DFT results

At the GGA-PBEsol level, the (001) face of ordered Si0.5Ge0.5 (Pmma) (H-passivated thin film, t = 22.2 Å) shows an electron affinity χ of 3.90 eV.

At the GGA-PBE level, Ge3Si8P (Cm) (long dopant–dopant distance) shows a unit cell dimension a of 13.53 Å, a lattice constant b of 7.859 Å, a c of 11.63 Å and a minimum P–P separation of 4.384 Å.

According to GGA-PBEsol, As substituting for Si (4-fold site) in CoNiSi4 (R-3m) (1 in 16) has a substitution energy E_sub of 1.05 eV.

According to PBEsol+D3(BJ), an ultrathin sheet of Cd2MgCl6 (P-31m) (3-layer slab) has a valence band maximum below the vacuum level of 7.90 eV.

According to GGA-PBEsol, Zn on the Ga site (site 1 of 4) in Ga2InP3 (Cm) (8.33% Zn doping) has a theoretical largest eigenvalue gap in the neighborhood of the Fermi level of 1.038 eV and a theoretical HOMO-LUMO gap of 0.000 eV.

According to AM05, a neutral B vacancy (next to 3 N and 1 P) in B2NP (R3m) (calculated in a cell of 28 atoms) has a theoretical largest eigenvalue gap in the neighborhood of the Fermi level of 0.222 eV and a theoretical HOMO-LUMO gap of 0.000 eV.

According to GGA-PBEsol, the (110) surface of TiRuTe (F-43m) (6.4 Å film) has an electron affinity χ of 3.95 eV.

According to GGA-PBE, a neutral Cd vacancy in ZnCd3SSe3 (R3m) (calculated in a cell of 32 atoms) (remark: doubtful: the moment doesn't fit the electron count, so bands are partly filled on this k-mesh) has a theoretical largest eigenvalue gap in the neighborhood of the Fermi level of 0.820 eV and a theoretical HOMO-LUMO gap of 0.000 eV.

According to HSE06+D3(BJ), the (110) face of B3 MgO (16.3-Å-thick slab) has a theoretical direct gap E_g,dir of 4.708 eV. In the lab, bulk MgO (rock-salt, Fm-3m) shows a band gap of 7.8 eV (approximate).

At the GGA-PBEsol level, the (11-20) surface of CdZn2S2Se (P3m1) (7.9 Å film) shows a valence band maximum below the vacuum level of 5.88 eV.

According to GGA-PBEsol, CsCl-type AlFe (remark: doubtful: it includes the strain energy of another functional's geometry) has an E_form of -0.31 eV/atom. As measured, AlFe (Pm-3m) has a formation enthalpy of -50 kJ/mol (thermochemical measurement).

At the optB86b-vdW level, HgP4 (P21/c) shows a theoretical direct gap E_g,dir of 0.711 eV.